When BaPtTeO6 [P312] is calculated with r2SCAN, the gap slope with pressure is 27.8 meV/GPa, the computed gap slope with log volume is -2.70 eV, the computed least direct gap slope with log volume is -2.97 eV and the hydrostatic bulk modulus is 97.3 GPa. When lithium tetrafluoroantimonate(III) [P2_13] is calculated with r2SCAN, the gap slope with pressure is 41.5 meV/GPa, the computed gap slope with log volume is -1.53 eV, the computed least direct gap slope with log volume is -1.53 eV and the hydrostatic bulk modulus is 36.8 GPa. We ran r2SCAN+rVV10 on SbSiTe3 [R-3] and found that its gap slope with pressure is -124 meV/GPa, its computed gap slope with log volume is 2.70 eV, its computed least direct gap slope with log volume is 3.08 eV and its hydrostatic bulk modulus is 21.8 GPa. When Pr2Fe2O3Se2 [I4/mmm] is calculated with r2SCAN (remark: 4f levels left out; 4f moments left out), the gap slope with pressure is -3.9 meV/GPa, the computed gap slope with log volume is 0.32 eV, the computed least direct gap slope with log volume is 0.28 eV, the log moment slope with log volume is 0.11 and the hydrostatic bulk modulus is 81.7 GPa. We ran r2SCAN+U on NiCoCrO4 (nickel cobalt chromium oxide) [P4_122] and found that its gap slope with pressure is -10.0 meV/GPa, its computed gap slope with log volume is 2.04 eV, its computed least direct gap slope with log volume is 2.16 eV, its log moment slope with log volume is 0.29 and its hydrostatic bulk modulus is 205 GPa. When Na2CdCl4 (sodium cadmium chloride) [Pbam] is calculated with r2SCAN, the gap slope with pressure is 44.5 meV/GPa, the computed gap slope with log volume is -1.27 eV, the computed least direct gap slope with log volume is -1.26 eV and the hydrostatic bulk modulus is 28.6 GPa. When PtC10N2H8Cl4 [P-1] is calculated with r2SCAN+rVV10, the gap slope with pressure is -27.8 meV/GPa, the computed gap slope with log volume is 0.38 eV, the computed least direct gap slope with log volume is 0.02 eV and the hydrostatic bulk modulus is 13.6 GPa. We ran r2SCAN on yttrium disulfide [C2/m] and found that its gap slope with pressure is -25.1 meV/GPa, its computed gap slope with log volume is 1.87 eV, its computed least direct gap slope with log volume is 1.09 eV and its hydrostatic bulk modulus is 74.3 GPa. We ran r2SCAN+rVV10 on C6H6CuN2O4 [C2/c] and found that its gap slope with pressure is 13.0 meV/GPa, its computed gap slope with log volume is -0.37 eV, its computed least direct gap slope with log volume is -0.41 eV, its log moment slope with log volume is -0.05 and its hydrostatic bulk modulus is 28.6 GPa. When C12H8AgN3O3S [P-1] is calculated with r2SCAN+rVV10, the gap slope with pressure is -194 meV/GPa, the computed gap slope with log volume is 3.03 eV, the computed least direct gap slope with log volume is 2.68 eV and the hydrostatic bulk modulus is 15.6 GPa. We ran r2SCAN on Sr3O2(PO4) [Cmc2_1] and found that its gap slope with pressure is -8.0 meV/GPa, its computed gap slope with log volume is 0.47 eV, its computed least direct gap slope with log volume is 0.47 eV, its log moment slope with log volume is 0.17 and its hydrostatic bulk modulus is 59.0 GPa. We ran r2SCAN+rVV10 on RuBr3 [Pmmn] and found that its gap slope with pressure is -63.1 meV/GPa, its computed gap slope with log volume is 1.03 eV, its computed least direct gap slope with log volume is 1.02 eV and its hydrostatic bulk modulus is 16.4 GPa. In the lab, it shows a bulk modulus of 14 GPa (beta, chain structure with Ru-Ru dimers, 300 K, high-pressure synchrotron powder XRD). When K3BiO4 (potassium bismuth oxide) [P-1] is calculated with r2SCAN, the gap slope with pressure is 27.9 meV/GPa, the computed gap slope with log volume is -1.00 eV, the computed least direct gap slope with log volume is -0.85 eV and the hydrostatic bulk modulus is 35.9 GPa. We ran r2SCAN on RhSbSe [Pca2_1] and found that its gap slope with pressure is 1.1 meV/GPa, its computed gap slope with log volume is -0.14 eV, its computed least direct gap slope with log volume is -0.10 eV and its hydrostatic bulk modulus is 123 GPa. We ran r2SCAN+rVV10 on C18H12F4MnN2O6 [P-1] and found that its gap slope with pressure is -115 meV/GPa, its computed gap slope with log volume is 2.12 eV, its computed least direct gap slope with log volume is 1.93 eV, its log moment slope with log volume is -0.01 and its hydrostatic bulk modulus is 18.5 GPa. When LaScMoO6 (lanthanum scandium molybdenum oxide) [P312] is calculated with r2SCAN, the gap slope with pressure is 7.0 meV/GPa, the computed gap slope with log volume is -0.91 eV, the computed least direct gap slope with log volume is -0.38 eV and the hydrostatic bulk modulus is 130 GPa. We ran r2SCAN+rVV10 on C13H11Cl2NO2S [P-1] and found that its gap slope with pressure is -120 meV/GPa, its computed gap slope with log volume is 1.37 eV, its computed least direct gap slope with log volume is 1.35 eV and its hydrostatic bulk modulus is 11.5 GPa. We ran r2SCAN on Sr6YAl(BO3)6 [R-3] and found that its gap slope with pressure is 94.5 meV/GPa, its computed gap slope with log volume is -8.63 eV, its computed least direct gap slope with log volume is -8.75 eV and its hydrostatic bulk modulus is 91.3 GPa. When caesium tetrachlorocuprate [Pnma] is calculated with r2SCAN+rVV10, the gap slope with pressure is -105 meV/GPa, the computed gap slope with log volume is 1.76 eV, the computed least direct gap slope with log volume is 1.76 eV, the log moment slope with log volume is 0.04 and the hydrostatic bulk modulus is 16.8 GPa. Measurements on it find a bulk modulus of 15 GPa. We ran r2SCAN+rVV10 on Sr6Se5 [C2/m] and found that its gap slope with pressure is -29.8 meV/GPa, its computed gap slope with log volume is 1.16 eV, its computed least direct gap slope with log volume is 1.29 eV and its hydrostatic bulk modulus is 39.0 GPa. We ran r2SCAN on Bi6MgO8(SO4)2 [C2] and found that its gap slope with pressure is -18.8 meV/GPa, its computed gap slope with log volume is 0.90 eV, its computed least direct gap slope with log volume is 0.59 eV and its hydrostatic bulk modulus is 47.9 GPa. We ran r2SCAN on Ga2GeO5 [Cmcm] and found that its gap slope with pressure is 52.5 meV/GPa, its computed gap slope with log volume is -10.9 eV, its computed least direct gap slope with log volume is -11.5 eV and its hydrostatic bulk modulus is 208 GPa. We ran r2SCAN+rVV10 on ordered GaSn0.5Ge0.5S3 [Fdd2] and found that its gap slope with pressure is 91.8 meV/GPa, its computed gap slope with log volume is -2.64 eV, its computed least direct gap slope with log volume is -2.64 eV and its hydrostatic bulk modulus is 28.7 GPa. We ran r2SCAN on europium thioaluminate [Cccm] and found that its gap slope with pressure is -92.2 meV/GPa, its computed gap slope with log volume is 3.63 eV, its computed least direct gap slope with log volume is 3.68 eV, its log moment slope with log volume is 0.01 and its hydrostatic bulk modulus is 39.4 GPa.